PBEsol run on GaP (gallium(III) phosphide) (R-3m) finished: volume = 20.2 Å³/atom; vs observed: GaP (F-43m): volume = 20.24 Å³/atom (diffraction)
Buckingham (force field) run on anatase titania, biaxial ε∥ = -1.6%, (100) plane finished: energy relative to the unstrained cell = 7.608 meV/atom, mean in-plane stress, positive in tension = -6.999 GPa